Computed values

At the PET-MAD-S 1.6 (machine-learned potential) level, NaLiZrSe$_3$ (C2/m) (-1.6% biaxial strain in the (001) plane) shows a volume of 21.9 Å³/atom. According to GW (G0W0 from r2SCAN), Sc$_2$InGaN$_4$ (P3m1) (+1.6% uniaxial strain along [0001]) has a calculated smallest direct gap of 2.426 eV. At the WC level, Ga$_3$Al$_5$ (Cmmm) shows a density of states within about 0.2 eV of the Fermi level of 0.400 states/eV per atom. At the PBEsol level, TiSiC$_2$ (P-4m2) (+2.4% uniaxial strain along [100]) shows an energy relative to the unstrained cell of 5.723 meV/atom and a uniaxial stress, positive in tension of 6.485 GPa. According to WC, NiGe (Pmmn) has a density of states within about 0.2 eV of the Fermi level of 0.337 states/eV per atom and a mean Fermi velocity of 4.841 10⁵ m/s. As measured, unstrained CoSi (P213) has a highest zone-centre phonon of 420 cm⁻¹ (single crystal, infrared reflectivity). At the PBEsol level, CoSi (Pnma) (-2.4% biaxial strain in the (001) plane) (remark: without LO-TO splitting) shows a top optical phonon of 503 cm-1. According to r2SCAN+rVV10, ScInAu$_2$O$_6$ (P2/m) has a calculated band gap of 0.84 eV. At the r2SCAN level, Cd6ZnSe7 (R3m) shows an energy of formation of -0.76 eV/atom. According to HSEsol, YScGa (P4/nmm) has a bulk modulus of 70 GPa. At the r2SCAN+D4 level, BiSbTe$_3$ (Pmn2$_1$) (remark: doubtful) shows a mean electron mass of 0.23 m_e. At the PBEsol level, Sr$_2$LaAgF$_8$ (I4/mmm) shows a shear modulus (Hill average) of 26.42 GPa, a Young's modulus (Hill average) of 70.67 GPa, an elastic constant C11 of 108.4 GPa, an elastic constant C12 of 52.28 GPa and an elastic constant C13 of 51.95 GPa. According to r2SCAN, Ba$_2$H$_3$Br (P-3m1) (+4.5% shear strain between [11-20] and [1-100]) has a static permittivity of 10.7. According to r2SCAN, Ga$_5$N$_2$PAs$_2$ (R3m) has a volume of 17.4 Å³/atom. According to TPSS, CaFe$_2$Si$_2$ (I4/mmm) (+2% uniaxial strain along [100]) has a net moment of 0.63 μB/atom. According to r2SCAN, PdPbF$_6$ (R-3m) has a mean electron mass of 0.70 m_e. At the HSE06 level, GaAlO$_2$ (R-3m) (+2.4% uniaxial strain along [1-100]) shows a volume of 10.5 Å³/atom. At the rVV10 level, LiAsCO (Cmcm) shows a density of 2.501 g/cm³, a mean distance to the nearest neighbour of 1.552 Å, a lattice constant a of 4.412 Å, a lattice constant b of 10.67 Å, a lattice constant c of 6.197 Å and a mean distance from the Li site to its 2 nearest neighbours of 2.036 Å. Experimentally, unstrained HgTe (cubic, F-43m) has a density of 8.09 g/cm³. At the r2SCAN level, HgTe (F-43m) (-1.5% biaxial strain in the (001) plane) shows a density of 7.749 g/cm³, a mean distance to the nearest neighbour of 2.838 Å, a shortest distance from Te to its first shell of neighbours of 2.838 Å, a longest distance from Te to its first shell of neighbours of 2.838 Å and a strain normal to the (001) plane of 2.080 %. According to LDA, K$_2$GeH$_6$ (Fm-3m) has a lowest optical phonon at the zone centre (negative if imaginary) of 142.8 cm⁻¹. According to HSE06, PtAg$_3$ (C2/m) has an energy of formation of -0.03 eV/atom. At the LDA level, Pd$_2$Cd$_5$Au (Cmmm) shows a lowest optical phonon at the zone centre (negative if imaginary) of 12.79 cm⁻¹. According to SevenNet-0 (machine-learned potential), WRuIrRh (Pmmm) has a lowest optical phonon at the zone centre (negative if imaginary) of 43.23 cm⁻¹. When unstrained GeO2 (rutile, P42/mnm) is measured, the highest zone-centre phonon is 870 cm⁻¹ (single crystal, nonpolarized backscattering Raman). At the r2SCAN level, cristobalite-type GeO$_2$ (P4$_1$2$_1$2) (+1% biaxial strain in the (110) plane) (remark: without LO-TO splitting) shows a top optical phonon of 950 cm-1. At the PET-OMAD-S (machine-learned potential) level, half-Heusler TiPtGe (-0.75% uniaxial strain along [110]) shows an energy relative to the unstrained cell of 0.470 meV/atom and a uniaxial stress, positive in tension of -1.188 GPa.